Simulation summary

Hf3ZrSeTe7 in Cm, sheet, 2 layers by rVV10 → vacuum work function 4.90 eV
Bi2Sb2S3Te3, neutral bismuth on the tellurium site (BiTe) (next to 2 Bi and 1 Sb) in a sheet, 20 atoms/cell by LDA (remark: doubtful) → M_tot per cell 0.006 μ_B, largest local spin magnetic moment μ_spin 0.001 μ_B
BaCu2Se2(001) in Pnma, No. 62, 10.6 Å thick layer by HSE06 → calculated direct gap E_g,dir 1.548 eV [lab value: bulk BaCu2Se2 (Pnma): band gap = 1.63 eV (diffuse reflectance)]
TiRu5Al4(110) in P4/mmm, No. 123, 8.5 Å thick layer by HSE06 → calculated band gap 0.00 eV
La8Ir3(0001) in R-3, No. 148, 12.2 Å thick layer by MACE-MPA-0 (machine-learned potential) → surface energy σ 0.61 J m⁻²
Hf2TiSiGe in Cm, No. 8 by GGA-PBEsol → near-Fermi-level density of states (DOS, window half-width ≈ 0.4 eV) 0.660 states/eV per atom, ΔE_mix vs. C2/m Hf2TiSi2 and C2/m Hf2TiGe2 1.624 meV atom⁻¹
PtNb2S4Se2 in C2/m, No. 12, two-dimensional structure, 1 monolayer by rVV10 → calculated band gap 0.00 eV
MgZn2S3(010) in Imm2, No. 44, 17.4 Å thick layer by sX-LDA → calculated band gap 3.36 eV
Sc2SeS in R3m, No. 160, neutral scandium vacancy (VSc) (site 2 of 2), 52-site supercell, all Δμ = 0 relative to the elemental phases by GGA-PBEsol → formation energy E_f 2.29 eV
GaAl2P3 in Cmc21, (010) surface, 10.0 Å film by HISS+SOC → conduction band minimum below the vacuum level 3.45 eV
V4Rh(010) in C2/m, No. 12, 8.3 Å thick layer by LDA (remark: doubtful: it includes the strain energy of another functional's geometry) → surface energy σ 3.00 J m⁻²
Ti4GeSi in P4/mcc by HSE06 → near-Fermi-level density of states (DOS, window half-width ≈ 0.4 eV) 0.381 states/eV per atom
Sc2FeCo3 in P63/mmc by GGA-PBEsol → formation energy per atom -0.35 eV atom⁻¹
BaNiGe in P4/nmm, No. 129 by PET-OMat-S (machine-learned potential) → elastic tensor component C11 62.93 GPa, elastic tensor component C12 -14.42 GPa, elastic tensor component C13 -0.52 GPa, elastic tensor component C33 0.09 GPa, elastic tensor component C44 -0.02 GPa
LaRuNiGa2(100) in P4/nmm, No. 129, 8.7 Å thick layer by LDA → vacuum work function 4.05 eV
CsK2RhO2 in I4/mmm, No. 139, neutral potassium vacancy (VK), 30-site supercell, all Δμ = 0 relative to the elemental phases by r²SCAN → formation energy E_f 2.02 eV
Ti3Cu4Ge2 in P31m, No. 157, neutral copper on the titanium site (CuTi), 27 atoms/cell by r²SCAN+rVV10 → near-Fermi-level density of states (DOS, window half-width ≈ 0.4 eV) 0.514 states/eV per atom
Sn3Ge3Si4 in Cm, No. 8, neutral germanium vacancy (VGe) (next to 1 Ge, 1 Si and 2 Sn), 30-site supercell, all Δμ = 0 relative to the elemental phases by HSE06 (remark: doubtful: it includes the strain energy of another functional's geometry) → formation energy E_f 2.69 eV
orthorhombic perovskite YInO3(001), 10.9 Å thick layer by HISS → VBM depth below vacuum 6.96 eV
Mo3S4 in R-3, F substituting for S (4-fold site), 1 in 16 by r²SCAN → lattice parameter a 9.337 Å, lattice parameter c 10.93 Å, average distance from the dopant site to its 4 nearest neighbors 2.407 Å, relative change in volume per atom 0.882 %
CdHg2STe2(100) in Imm2, No. 44, 8.9 Å thick layer by PET-OMat-S (machine-learned potential) → surface energy σ 0.13 J m⁻²
RhNbO4 in P2/c, (001) surface, 10.2 Å film by HSE06 → average nearest-neighbor distance 1.898 Å, distance between the top and bottom atomic planes of the slab 9.431 Å, closest atom–atom distance 1.811 Å
B2 NiAl in Pm-3m, Ir substituting for Al, 1 in 16 by TASK → near-Fermi-level density of states (DOS, window half-width ≈ 0.4 eV) 0.391 states/eV per atom
ScAuAg, (110)-oriented film, thickness ≈ 7 Å, Cd substituted for the outermost Ag by HSE06 → vacuum work function 4.30 eV
InGa3Al3Sb7 in P1, neutral O interstitial, 28-atom cell, from the pure elements by LDA → formation energy E_f -2.18 eV
HfV2MoO6 in R3, No. 146 by r²SCAN → largest local spin magnetic moment μ_spin 2.004 μ_B
CaCuSb(11-20) in P63/mmc, No. 194, 6.6 Å thick layer by r²SCAN → VBM depth below vacuum 4.29 eV
La2O3(0001) in R-3c, No. 167, 10.3 Å thick layer by r²SCAN → VBM depth below vacuum 2.87 eV
In2Al5P2As5 in R3m, S substituting for As (site 1 of 5), 1 in 20 by GGA-PBEsol → substitutional energy 0.01 eV
chalcopyrite-type ZnSnP2, hafnium atom occupying a tin lattice site (HfSn), 1 of 8 replaced by rSCAN (remark: doubtful: it includes the strain energy of another functional's geometry) → substitutional energy -1.04 eV
Ba6IrPt(11-20) in R-3, No. 148, 11.4 Å thick layer by HISS → near-Fermi-level density of states (DOS, window half-width ≈ 0.2 eV) 0.806 states/eV per atom
La2Pd4ZnAl3 in C222, No. 21 by GGA-PBEsol → near-Fermi-level density of states (DOS, window half-width ≈ 0.4 eV) 0.701 states/eV per atom